Formula & Symmetry & Case & Functional & Calculated energy band gap [eV] & measured \\
\hline
HfZrTi2O8 & Pmmm & -2% (001) biaxial strain & HSEsol & 3.4 & - \\
ZrTiO4 & P4/mmm & - & PBEsol & 1.4 & ZrTiO4 (alloy, Pbcn): band gap = 3.65 eV (diffuse reflectance at room temperature) \\